First-principles data

La2MgSn2 in P4/mbm; r²SCAN; E_f: -0.8 eV per atom
Nb2Ni3Ge in P63/mmc; GGA-PBEsol; atomic volume: 13 A^3/atom
orthorhombic K₂SiAs₂ in Ibam; r²SCAN with independent particles and r²SCAN's gap, where absorption reaches 1 per μm (remark: by direct transitions alone, 0.49 eV above the indirect gap); optical absorption edge taken at α = 1 μm⁻¹: 1.82 eV
Al3BS6 in P1; DFT-LDA; TDDFT reflectance at 58.4 nm: 11.0 %; TD-DFT optical penetration depth δ_p at λ = 58.4 nm: 19.5 nm; TD-DFT optical penetration depth δ_p at λ = 30.4 nm: 274.7 nm
hexagonal ReNb₂KSe₆ in P-6; r²SCAN+rVV10; E_f: -1.0 eV per atom
rhombohedral Sn₂K₂O₃ in R-3m; r²SCAN, averaged at 300 K; average effective mass of holes: 12.12 m_0
trigonal magnesium bromide chloride in P3m1; HSE; computed E_gap: 5.9 eV
tetragonal PbRb₂Br₆ in I4/m; r²SCAN; computed minimum vertical gap between the valence and conduction bands: 0.88 eV
cubic InAgLi₂ in F-43m; r²SCAN; E_f: -0.3 eV per atom
rhombohedral Ba₃KF₆ in R-3m, ion: K, by: vacancy, directions: 1; rev-vdW-DF2 (on a learned potential's structures, which DFT didn't relax again where its forces were small, with any size correction from that potential's own relaxations); K migration energy E_m (vacancy mechanism): 0.62 eV
orthorhombic stannous oxide in Cmcm; HSE; computed E_gap: 2.0 eV; vs expt.: SnO (P4/nmm): band gap 0.7 eV
rhombohedral Pb₂InTl in R-3m; r²SCAN; decomposition energy (negative if stable): 10 meV atom⁻¹; DOS at the Fermi level: 0.41 per eV per atom
hexagonal ZrHf₂N in P6₃/mmc; r²SCAN; computed E_gap: 0.0 eV
trigonal CeCs₂Br₆ in P-31m; the Bethe-Salpeter equation (on r²SCAN's bands); BSE binding energy of the lowest singlet exciton: 2.058 eV; singlet–triplet exchange splitting of the lowest exciton: 2.0 meV
Au4Al in P213; r²SCAN; net spin moment: 0.0 μB per atom
CsVMoO6 in Ima2; r²SCAN; atomic volume: 15 A^3/atom
Ta3Rh3ZnSb2 in Imm2; HSE; net spin moment: 0.0 μB per atom
cubic RuTiTe in F-43m; GGA-PBEsol; static dielectric constant: 31
NbSe2Br2 in C2/m; rVV10; calculated density: 5.16 g/cm3
monoclinic Ca₃C₂H₂(CN₂) in Cm; r²SCAN+rVV10; net spin moment: 0.0 μB per atom
CrB-type RuTh; r²SCAN, from the optical spectrum; ħω_p (Drude): 4.23 eV
hexagonal CdCaGe in P-62m; r²SCAN; atomic volume: 23 A^3/atom
hexagonal AlTi₄GeC₂ in P-6m2; r²SCAN; E_f: -0.8 eV per atom
cubic ReMo₂V in Fm-3m; GGA-PBEsol; electrical resistivity at 300 K: 8 μΩ·cm